{"formula": "Ti2CrNiO6", "sg": "R3", "xc": "PBE+U", "lattice constant a [angstrom]": 5.086, "c-axis length [angstrom]": 14.05}
{"formula": "CuFe2F6", "sg": "P42/mnm", "xc": "PBE+U", "net spin moment [μB/atom]": 0.0}
{"formula": "GdAg3B", "sg": "Pm-3m", "case": "lattice fixed to that of GdRh3B", "xc": "DFT (PBEsol)", "remark": "doubtful", "N(E) within ~0.2 eV of E_F [states/eV per atom]": 0.555, "spin polarization near the Fermi level [%]": -18.63}
{"formula": "Cd3ZnS3Se", "sg": "R3m", "xc": "PET-OMat-S+D3(BJ) (machine-learned potential)", "remark": "without LO-TO splitting", "highest phonon wavenumber at q = 0 (without LO–TO splitting) [cm^-1]": 287}
{"formula": "YSc2Al2N5", "sg": "R-3m", "xc": "WC", "average electron effective mass [m_0]": 0.30}
{"formula": "Na4LiBr5", "sg": "I4/mmm", "case": "+0.5% axial strain in the [001] direction", "xc": "DFT (PBE)", "lowest optical-branch frequency at the BZ center (negative for an imaginary mode) [cm^-1]": -100.8, "mean high-frequency relative permittivity": 2.913}
{"formula": "TiSeTe", "sg": "P-6m2", "case": "lattice fixed to that of MoSeTe", "xc": "DFT-LDA", "N(E) within ~0.2 eV of E_F [states/eV per atom]": 0.708}
{"formula": "GaScBAs3", "sg": "P63mc", "xc": "PBE+D3(BJ)", "ρ [g/cm³]": 5.769, "average distance from each atom to its closest neighbor [angstrom]": 2.458, "lattice constant a [angstrom]": 3.487, "c-axis length [angstrom]": 19.14, "Sc-site bond distance averaged over the first neighbor shell [angstrom]": 2.654}
{"formula": "Ni3Sb", "sg": "Pm-3m", "xc": "DFT-LDA", "N(E) within ~0.2 eV of E_F [states/eV per atom]": 0.824, "avg. Fermi velocity v_F [10⁵ m/s]": 2.819}
{"formula": "Mg3Zn5Te8", "sg": "Pmm2", "case": "Pmm2 atomic arrangement with 54% mixed pairs", "xc": "PET-MAD-S 1.6 (machine-learned potential)", "lowest optical-branch frequency at the BZ center (negative for an imaginary mode) [cm^-1]": 25.95}
{"formula": "beta-NaS", "case": "pressure: 6 GPa", "xc": "DFT (PBE)", "computed VBM–CBM gap [eV]": 1.4}
{"formula": "TaVRe2", "sg": "P2/m", "xc": "PET-MAD-S 1.6 (machine-learned potential)", "remark": "without LO-TO splitting", "highest phonon wavenumber at q = 0 (without LO–TO splitting) [cm^-1]": 251}
{"formula": "Ti2CoNiSi2", "sg": "P21/m", "xc": "DFT (PBE)", "formation energy from the elements [eV/atom]": -0.8}
{"formula": "ZnPtO3", "sg": "Cmcm", "case": "at 4 GPa", "xc": "r2SCAN meta-GGA", "remark": "doubtful", "hole conductivity effective mass (directional harmonic mean) [m_0]": 1.418}
{"formula": "hcp Li", "sg": "P63/mmc", "xc": "r2SCAN meta-GGA", "volume [Å3/atom]": 21, "experiment": "volume 21.34 Å³/atom (78 K, diffraction)"}
{"formula": "GeSiO4", "sg": "Cmmm", "xc": "r2SCAN meta-GGA", "remark": "doubtful: two programs disagree under PBEsol", "computed min. direct gap [eV]": 3.970}